DFT results

We ran r2SCAN+rVV10 on Ba4GaI2Br [P2/m] and found that its plasma frequency is 1.76 eV, its rms Fermi velocity is 3.59 ×10⁵ m/s, its resistivity times mean free path is 61.5 ×10⁻¹⁶ Ω m², its lowest plasma frequency is 1.66 eV, its highest plasma frequency is 1.90 eV and its resistivity times mean free path along best axis is 55.0 ×10⁻¹⁶ Ω m².
When the magnesium chromium fluoride MgCrF5 [P2_1/c] is calculated with r2SCAN+U, the volume is 11.8 Å³/atom.
When A15 Fe [Pm-3n] is calculated with r2SCAN, the shear modulus is 71.9 GPa, the Young's modulus is 189 GPa, the Poisson ratio is 0.31, the density is 7.72 g/cm³, the hydrostatic bulk modulus is 167 GPa and the universal anisotropy index is 1.6. When Fe (Im-3m) is measured, the Young's modulus is 212 GPa (polycrystal, 293 K, flexural resonance) and the bulk modulus is 168.1 GPa (300 K, Vinet fit to the X-ray compression data of Dewaele et al.). When Fe (bcc, Im-3m) is measured, the shear modulus is 83 GPa and the Poisson's ratio is 0.293. When Fe (α bcc, Im-3m) is measured, the density is 7.9 g/cm³.
When Cu2HgSnSe2S2 [C2] is calculated with HSE06, the calculated least direct gap is 0.51 eV, the calculated band gap with spin-orbit coupling is 0.48 eV and the calculated least direct gap with spin-orbit coupling is 0.48 eV.
We ran r2SCAN on the potassium holmium yttrium oxide K3Ho2YO6 [C2/m] and found that its volume is 15.8 Å³/atom.
When Sr2MgAu3Zn4 intermetallic [P-4m2] is calculated with r2SCAN, the bulk modulus is 64 GPa.
We ran r2SCAN on BiSbTeO6 [P-31c] and found that its distance to the next valence band is 0.73 eV.
When the barium nickel ruthenium oxide Ba2NiRuO6 [Fm-3m] is calculated with r2SCAN+U, the elastic constant (C11) is 212 GPa, the elastic constant (C12) is 108 GPa and the elastic constant (C44) is 87.0 GPa.